Benchmark for Ho2In (P63/mmc)

Volume: calculated: r2SCAN 27.41 Å³/atom | measured: 26.87 Å³/atom (diffraction); 27.20 Å³/atom (diffraction)